| Crystal | Symmetry | System | Method | Remark | Result | measured |
|---|---|---|---|---|---|---|
| Lu2Hf4C3N3 | P2/m, No. 10 | - | GGA-PBEsol | - | formation energy -1.48 eV/atom | - |
| Hf3Zr5In2Bi2 intermetallic | Imm2, No. 44 | - | r²SCAN | - | volume 22.7 Å³/atom | - |
| CaC2-type BaO2 | - | - | PBEsol+D3 | - | calculated band gap 2.00 eV | - |
| CuSbS | Pnma | (010) surface, 5.9 Å film | r2SCAN+D3(BJ) | - | surface energy 0.58 J/m2 | - |
| ferroelectric KH2PO4 | - | - | HSE | - | calculated widest gap near the Fermi level 7.254 eV; calculated gap between filled and empty levels 7.254 eV | KH2PO4 (tetragonal paraelectric, I-42d): band gap = 7.6 eV |
| InAlSeS | Pnma, No. 62 | - | rev-vdW-DF2 | - | electron effective mass 0.24 m_e | - |
| Al2Ga2NPAs2 | C2, No. 5 | - | r²SCAN | - | transverse speed of sound in a polycrystal 3.675 km/s; elastic Debye temperature 458.7 K | - |
| PdPb2 intermetallic | I4/mcm, No. 140 | (1 0 0) facet, 17.2 Å thick film | HSE | doubtful: it includes the strain energy of another functional's geometry | surface energy 0.58 J/m2 | - |
| titanium iron indium nitride Ti7FeIn4N4 | P-3m1, No. 164 | intermediate defect pair | PET-OMat-S (machine-learned potential) | doubtful: the cell, or its vacuum, may be too small for this result | interaction energy of the pair (negative for attraction) -0.266 eV | - |
| TaSnS3Se | P3m1, No. 156 | neutral vacant S site (site 1 of 3), simulation box of 24 atoms | r2SCAN+D3(BJ) | - | density of states within about 0.4 eV of the Fermi level 0.229 states/eV per atom | - |
| Mg4SnGeO8 | F-43m | - | GGA-PBEsol | - | longitudinal speed of sound in a polycrystal 7.554 km/s; transverse speed of sound in a polycrystal 4.142 km/s; elastic Debye temperature 623.7 K | - |
| orthorhombic V2O5 | Pmmn, No. 59 | Y-on-vanadium substitution, substituted fraction x = 1/8 | GGA-PBEsol | - | net spin moment of the cell 2 μB; largest spin moment on one atom 1.209 μB | - |
| calcium copper arsenide CaCu4As2 | P4_2/mnm, No. 136 | - | r²SCAN | - | density 6.789 g/cm³; mean distance to the nearest neighbour 2.525 Å; lattice constant a 7.454 Å; lattice constant c 3.910 Å; mean distance from As to its 6 nearest neighbours 2.476 Å | - |
| CsMo3S3 | P63/m | (10-10) surface, 8.0 Å film | GGA-PBEsol | - | surface energy 0.16 J/m2 | - |
| CePdIn4 intermetallic | Cmcm, No. 63 | - | HSE | - | density of states within about 0.4 eV of the Fermi level 0.283 states/eV per atom; largest spin moment on one atom 0.997 μB | - |
| Hf3S2SeTe3 | P31m, No. 157 | - | PBE0 | doubtful | calculated widest gap near the Fermi level 1.336 eV; calculated gap between filled and empty levels 1.336 eV | - |
| Mg4CuGa intermetallic | C2/c, No. 15 | - | GGA-PBEsol | - | density of states within about 0.4 eV of the Fermi level 0.393 states/eV per atom | - |
| CoVS3 | P21/m | neutral V-on-Co antisite, 30-atom cell | r2SCAN+rVV10 | doubtful | density of states within about 0.4 eV of the Fermi level 0.404 states/eV per atom; spin polarisation near the Fermi level 38.92 %; net spin moment of the cell 8.005 μB; largest spin moment on one atom 1.686 μB | - |
| hafnium zirconium titanium nitride Hf3Zr2Ti2N7 | C2/m, No. 12 | (0 0 1) facet, 13.9 Å thick film | r2SCAN+SOC | - | calculated band gap 0.00 eV | - |
| Y5Sn3 intermetallic | P6_3/mcm, No. 193 | As-on-Sn substitution, substituted fraction x = 1/12 | BEEF-vdW | - | density of states within about 0.4 eV of the Fermi level 0.714 states/eV per atom | - |
| Ag8In intermetallic | I4/mmm, No. 139 | (0 0 1) facet, 8.3 Å thick film | r2SCAN+SOC | - | work function 4.27 eV | - |
| TiPt2Al intermetallic | P4/mmm, No. 123 | - | GGA-PBEsol | - | bulk modulus 211 GPa | - |
| TaPt2SSe5 | P3m1, No. 156 | neutral vacant Pt site (next to 3 S and 3 Se), simulation box of 36 atoms | r2SCAN+D3(BJ) | - | mean outward shift of the defect site's first shell of neighbours 0.098 Å; largest shift of a host atom 0.252 Å | - |
| Cu2SiSeTe2 | Cmc2_1, No. 36 | - | MACE-MPA-0 (machine-learned potential) | - | elastic Debye temperature 204.5 K | - |